compound & symmetry & theory & remark & result & observed \\
\hline
CoFeO3 & R3c & PBE+U & - & maximum local moment m_max 3.79 Bohr magnetons; spontaneous magnetization 0.00 T; energy gain of the FM state over the most stable alternative spin configuration -176 meV per magnetic atom & - \\
Sr2Fe5O10 & P1 & r²SCAN & - & maximum local moment m_max 3.79 Bohr magnetons; spontaneous magnetization 0.30 T; modulus of the electron spin polarization P(EF) 16 %; energy gain of the FM state over the most stable alternative spin configuration -341 meV per magnetic atom & - \\
HfVMn2 & Fm-3m & GGA-PBEsol & the magnetic order is undecided & maximum local moment m_max 0.50 Bohr magnetons; spontaneous magnetization 0.11 T; modulus of the electron spin polarization P(EF) 24 % & - \\
SrFe2OSe2 & Pmmn & r²SCAN & - & maximum local moment m_max 3.11 Bohr magnetons; spontaneous magnetization 0.00 T; energy gain of the FM state over the most stable alternative spin configuration -69 meV per magnetic atom & ordered moment = 3.46 μB (for Fe, 10 K, neutron powder diffraction) \\
hexagonal perovskite caesium copper trichloride & P6122 & r2SCAN+rVV10 & - & maximum local moment m_max 0.58 Bohr magnetons; spontaneous magnetization 0.00 T; energy gain of the FM state over the most stable alternative spin configuration -2.4 meV per magnetic atom & ordered moment = 0.58 μB (hexagonal, for Cu, 4.2 K) \\
LiRh2Zn & Fm-3m & r²SCAN & - & maximum local moment m_max 0.17 Bohr magnetons; spontaneous magnetization 0.08 T; modulus of the electron spin polarization P(EF) 39 %; energy gain of the FM state over the most stable alternative spin configuration 2 meV per magnetic atom & - \\
LiNiO2 & I41/amd & r²SCAN & the magnetic order is undecided & maximum local moment m_max 0.84 Bohr magnetons; spontaneous magnetization 0.35 T; modulus of the electron spin polarization P(EF) 100 %; energy gain of the FM state over the most stable alternative spin configuration 0.0 meV per magnetic atom & - \\
RhMo(OH)6 & R3 & r2SCAN+U+rVV10 & - & maximum local moment m_max 1.77 Bohr magnetons; spontaneous magnetization 0.00 T; energy gain of the FM state over the most stable alternative spin configuration -4.3 meV per magnetic atom & - \\
Mn3Se4 & P-1 & r²SCAN & the magnetic order is undecided & maximum local moment m_max 4.22 Bohr magnetons; spontaneous magnetization 0.00 T; modulus of the electron spin polarization P(EF) 0.0 %; energy gain of the FM state over the most stable alternative spin configuration -29.6 meV per magnetic atom & - \\
GdRuOs & Imma & r²SCAN & - & maximum local moment m_max 7.15 Bohr magnetons; spontaneous magnetization 1.33 T; modulus of the electron spin polarization P(EF) 10 % & - \\
Ce3Sn & Pm-3m & GGA-PBE & - & maximum local moment m_max 0.83 Bohr magnetons; spontaneous magnetization 0.30 T; modulus of the electron spin polarization P(EF) 34 %; energy gain of the FM state over the most stable alternative spin configuration 18 meV per magnetic atom & - \\
La2MgReO6 & P21/c & r²SCAN & - & maximum local moment m_max 1.28 Bohr magnetons; spontaneous magnetization 0.00 T; energy gain of the FM state over the most stable alternative spin configuration -456 meV per magnetic atom & - \\
BaVF4 & Cmc21 & r²SCAN & - & maximum local moment m_max 2.22 Bohr magnetons; spontaneous magnetization 0.00 T; energy gain of the FM state over the most stable alternative spin configuration -11 meV per magnetic atom & - \\
NaGeVSiO6 & C2 & r2SCAN+U & - & maximum local moment m_max 1.53 Bohr magnetons; spontaneous magnetization 0.00 T; energy gain of the FM state over the most stable alternative spin configuration -4 meV per magnetic atom & - \\
Ba3SrNb2Mo2O12 & I-42d & r²SCAN & - & maximum local moment m_max 1.34 Bohr magnetons; spontaneous magnetization 0.00 T; energy gain of the FM state over the most stable alternative spin configuration -204.1 meV per magnetic atom & - \\
MgZrFeSn & F-43m & r²SCAN & - & maximum local moment m_max 2.04 Bohr magnetons; spontaneous magnetization 0.00 T; modulus of the electron spin polarization P(EF) 0.0 %; energy gain of the FM state over the most stable alternative spin configuration -102 meV per magnetic atom & - \\
NaNiRuO4 & Imma & r2SCAN+U & - & maximum local moment m_max 1.58 Bohr magnetons; spontaneous magnetization 0.14 T; modulus of the electron spin polarization P(EF) 100 %; energy gain of the FM state over the most stable alternative spin configuration -139 meV per magnetic atom & - \\
cubic BaVO3 & - & r²SCAN & - & maximum local moment m_max 0.87 Bohr magnetons; spontaneous magnetization 0.19 T; modulus of the electron spin polarization P(EF) 100 %; energy gain of the FM state over the most stable alternative spin configuration 12.9 meV per magnetic atom & - \\
K2CrOF5 & Cmcm & r2SCAN+U & the magnetic order is undecided & maximum local moment m_max 0.90 Bohr magnetons; spontaneous magnetization 0.00 T; energy gain of the FM state over the most stable alternative spin configuration 0.0 meV per magnetic atom & - \\
Ba2Gd2O5 & R-3m & r²SCAN & - & maximum local moment m_max 6.85 Bohr magnetons; spontaneous magnetization 0.00 T; energy gain of the FM state over the most stable alternative spin configuration -3.6 meV per magnetic atom & - \\
Nb6Co4Al3 & C2/m & r²SCAN & - & maximum local moment m_max 1.53 Bohr magnetons; spontaneous magnetization 0.00 T; modulus of the electron spin polarization P(EF) 0.0 %; energy gain of the FM state over the most stable alternative spin configuration -9 meV per magnetic atom & - \\
MnGeF8 & C2/m & r2SCAN+U & - & maximum local moment m_max 2.36 Bohr magnetons; spontaneous magnetization 0.00 T; energy gain of the FM state over the most stable alternative spin configuration -1 meV per magnetic atom & - \\
BaMnZnAs2 & I-4m2 & r²SCAN & - & maximum local moment m_max 3.96 Bohr magnetons; spontaneous magnetization 0.00 T; energy gain of the FM state over the most stable alternative spin configuration -200 meV per magnetic atom & - \\
Na2NiF4 & P21/c & r²SCAN & - & maximum local moment m_max 1.69 Bohr magnetons; spontaneous magnetization 0.00 T; energy gain of the FM state over the most stable alternative spin configuration -44 meV per magnetic atom & - \\